Q: What does r²SCAN give for BiNiO₄ (bismuth nickel oxide) in No. 109?
A: The largest atom-resolved magnetic moment is 0.96 μB, the net magnetization is 0.17 T, the magnitude of the spin polarization at the Fermi level is 79 % and the energy gain of the FM state over the most stable alternative spin configuration is 25 meV per magnetic atom.

Q: What does r²SCAN give for the Ti-Ag compound TiAg₃ in No. 59?
A: The largest atom-resolved magnetic moment is 0.98 μB, the net magnetization is 0.00 T, the magnitude of the spin polarization at the Fermi level is 0.00 % and the energy gain of the FM state over the most stable alternative spin configuration is -49 meV per magnetic atom.

Q: What does r²SCAN give for Cd₁₅RhO₈Te₈ in No. 5?
A: The largest atom-resolved magnetic moment is 1.54 μB, the net magnetization is 0.00 T and the energy gain of the FM state over the most stable alternative spin configuration is -24 meV per magnetic atom.

Q: What does r²SCAN give for CuV6O15 in P1 (remark: the magnetic order is undecided)?
A: The largest atom-resolved magnetic moment is 0.21 μB, the net magnetization is 0.01 T, the magnitude of the spin polarization at the Fermi level is 47 % and the energy gain of the FM state over the most stable alternative spin configuration is 0.0 meV per magnetic atom.

Q: What does r²SCAN give for Tm₉Fe₁₀Ge₁₀ (thulium iron germanide) in No. 71 (remark: 4f moments left out)?
A: The largest atom-resolved magnetic moment is 2.78 μB, the net magnetization is 0.00 T, the magnitude of the spin polarization at the Fermi level is 0.00 % and the energy gain of the FM state over the most stable alternative spin configuration is -59 meV per magnetic atom.

Q: What does r2SCAN+rVV10 give for MnGe₂Se₄ in No. 166?
A: The largest atom-resolved magnetic moment is 3.85 μB, the net magnetization is 0.00 T, the magnitude of the spin polarization at the Fermi level is 0.00 % and the energy gain of the FM state over the most stable alternative spin configuration is -45 meV per magnetic atom.

Q: What does r2SCAN+rVV10 give for Sc₃ZrO (scandium zirconium oxide) in No. 8?
A: The largest atom-resolved magnetic moment is 0.51 μB, the net magnetization is 0.00 T, the magnitude of the spin polarization at the Fermi level is 0.00 % and the energy gain of the FM state over the most stable alternative spin configuration is -22 meV per magnetic atom.

Task: estimate the r²SCAN result for the Ba-Mn-Sn compound BaMn₂Sn₂ in No. 139.
Answer: largest atom-resolved magnetic moment 4.15 μB, net magnetization 0.00 T, magnitude of the spin polarization at the Fermi level 0.00 % and energy gain of the FM state over the most stable alternative spin configuration -95 meV per magnetic atom

Task: estimate the r2SCAN+U result for Li2Mn3O7 in P-1 (remark: the magnetic order is undecided).
Answer: largest atom-resolved magnetic moment 2.60 μB, net magnetization 0.89 T and energy gain of the FM state over the most stable alternative spin configuration 0.0 meV per magnetic atom

Q: What does r²SCAN give for the Gd-Ni-Bi compound Gd₄Ni₃Bi₈ in No. 115?
A: The largest atom-resolved magnetic moment is 7.12 μB, the net magnetization is 0.00 T, the magnitude of the spin polarization at the Fermi level is 0.00 % and the energy gain of the FM state over the most stable alternative spin configuration is -11 meV per magnetic atom.

Task: estimate the r2SCAN+U result for SrMnP₂O₇ in No. 14.
Answer: largest atom-resolved magnetic moment 4.17 μB, net magnetization 0.00 T and energy gain of the FM state over the most stable alternative spin configuration -1 meV per magnetic atom

Q: What does r²SCAN give for La₁₇MnSn₆O₃₆ (lanthanum manganese tin oxide) in No. 1 (remark: the magnetic order is undecided)?
A: The largest atom-resolved magnetic moment is 3.98 μB, the net magnetization is 0.05 T and the energy gain of the FM state over the most stable alternative spin configuration is 0.0 meV per magnetic atom.

Task: estimate the r2SCAN+rVV10 result for (NO2)8Ir(AsF6)7F6 in P-1 (remark: the magnetic order is undecided).
Answer: largest atom-resolved magnetic moment 0.88 μB, net magnetization 0.02 T and energy gain of the FM state over the most stable alternative spin configuration 0.0 meV per magnetic atom

Task: estimate the r²SCAN result for Mn5Os3 in Cmmm.
Answer: largest atom-resolved magnetic moment 3.42 μB, net magnetization 0.35 T, magnitude of the spin polarization at the Fermi level 19 % and energy gain of the FM state over the most stable alternative spin configuration -197 meV per magnetic atom

Task: estimate the r2SCAN+U result for SrBi3Fe3TiO12 in P1.
Answer: largest atom-resolved magnetic moment 3.94 μB, net magnetization 0.23 T and energy gain of the FM state over the most stable alternative spin configuration -145 meV per magnetic atom

Task: estimate the r²SCAN result for NiV₁₅Si₈O₅₆ in No. 146 (remark: the magnetic order is undecided).
Answer: largest atom-resolved magnetic moment 2.03 μB, net magnetization 0.05 T and energy gain of the FM state over the most stable alternative spin configuration 0.0 meV per magnetic atom

Task: estimate the r2SCAN+rVV10 result for Ni₂MnSe₃ (nickel manganese selenide) in No. 11.
Answer: largest atom-resolved magnetic moment 3.67 μB, net magnetization 0.00 T, magnitude of the spin polarization at the Fermi level 0.00 % and energy gain of the FM state over the most stable alternative spin configuration -6 meV per magnetic atom

Q: What does r²SCAN give for CaCu₃Ga₂Sb₂O₁₂ in No. 201?
A: The largest atom-resolved magnetic moment is 0.68 μB, the net magnetization is 0.17 T and the energy gain of the FM state over the most stable alternative spin configuration is 1 meV per magnetic atom.

Q: What does r²SCAN give for the W-Cr compound W₄Cr₅ in No. 139?
A: The largest atom-resolved magnetic moment is 2.54 μB, the net magnetization is 0.00 T, the magnitude of the spin polarization at the Fermi level is 0.00 % and the energy gain of the FM state over the most stable alternative spin configuration is -154 meV per magnetic atom.

Q: What does r2SCAN+rVV10 give for Nd₂CoSb₄ (neodymium cobalt antimonide) in No. 115 (remark: 4f moments left out)?
A: The largest atom-resolved magnetic moment is 1.54 μB, the net magnetization is 0.00 T, the magnitude of the spin polarization at the Fermi level is 0.00 % and the energy gain of the FM state over the most stable alternative spin configuration is -30 meV per magnetic atom.

Task: estimate the r2SCANh result for Cu₈Sn₃MoSe₄S₈ in No. 8.
Answer: largest atom-resolved magnetic moment 1.15 μB and net magnetization 0.00 T

Task: estimate the r²SCAN result for CrHf₁₅O₃₂ (chromium hafnium oxide) in No. 8 (remark: the magnetic order is undecided).
Answer: largest atom-resolved magnetic moment 1.79 μB, net magnetization 0.05 T and energy gain of the FM state over the most stable alternative spin configuration 0.0 meV per magnetic atom

Q: What does r²SCAN give for GaRu₂O₆ (gallium ruthenium oxide) in No. 150?
A: The largest atom-resolved magnetic moment is 1.22 μB, the net magnetization is 0.00 T and the magnitude of the spin polarization at the Fermi level is 0.00 %.

Task: estimate the r²SCAN result for MnNiSi (manganese nickel silicide) in No. 62.
Answer: largest atom-resolved magnetic moment 3.15 μB, net magnetization 0.99 T, magnitude of the spin polarization at the Fermi level 10 % and energy gain of the FM state over the most stable alternative spin configuration 55 meV per magnetic atom
Experimentally, it has a net moment of 0.873 μB/atom.

Q: What does r2SCAN+rVV10 give for KV₂Te₃ (potassium vanadium telluride) in No. 166 (remark: the magnetic order is undecided)?
A: The largest atom-resolved magnetic moment is 2.43 μB, the net magnetization is 0.35 T, the magnitude of the spin polarization at the Fermi level is 100 % and the energy gain of the FM state over the most stable alternative spin configuration is 2 meV per magnetic atom.

Q: What does r²SCAN give for Sc₆MnSb₂ (scandium manganese antimonide) in No. 189?
A: The largest atom-resolved magnetic moment is 3.45 μB, the net magnetization is 0.07 T, the magnitude of the spin polarization at the Fermi level is 11 % and the energy gain of the FM state over the most stable alternative spin configuration is 62 meV per magnetic atom.

Q: What does HSE give for LaMo₅O₈ (lanthanum molybdenum oxide) in No. 14 (remark: the magnetic order is undecided)?
A: The largest atom-resolved magnetic moment is 0.55 μB, the net magnetization is 0.00 T and the energy gain of the FM state over the most stable alternative spin configuration is -1 meV per magnetic atom.

Task: estimate the r²SCAN result for CsLaMnSe₃ (cesium lanthanum manganese selenide) in No. 63.
Answer: largest atom-resolved magnetic moment 4.19 μB, net magnetization 0.00 T and energy gain of the FM state over the most stable alternative spin configuration -39 meV per magnetic atom

Task: estimate the r2SCAN+U result for Sr₈Y₃Cu₈RhNb₄O₃₂ in No. 1.
Answer: largest atom-resolved magnetic moment 1.20 μB, net magnetization 0.03 T and energy gain of the FM state over the most stable alternative spin configuration -141 meV per magnetic atom

Task: estimate the r2SCAN+rVV10 result for Cu16Hg7IrSi8Te24S8 in Cm.
Answer: largest atom-resolved magnetic moment 0.38 μB, net magnetization 0.00 T and energy gain of the FM state over the most stable alternative spin configuration -8 meV per magnetic atom

Q: What does r²SCAN give for cubic perovskite SrFeO3 in Pm-3m?
A: The largest atom-resolved magnetic moment is 3.21 μB, the net magnetization is 0.82 T, the magnitude of the spin polarization at the Fermi level is 13 % and the energy gain of the FM state over the most stable alternative spin configuration is 7 meV per magnetic atom.
In the lab, SrFeO3 (Pm-3m) shows an ordered moment of 2.7 μB (cubic perovskite, for Fe, spiral order, near-stoichiometric oxygen) and a saturation moment per atom of 0.7 μB (in a saturating field, 4 K, pulsed-field magnetization along [111]).

Task: estimate the r²SCAN result for NaFe2As2 in I4/mmm.
Answer: largest atom-resolved magnetic moment 2.88 μB, net magnetization 0.00 T, magnitude of the spin polarization at the Fermi level 0.00 % and energy gain of the FM state over the most stable alternative spin configuration -212.2 meV per magnetic atom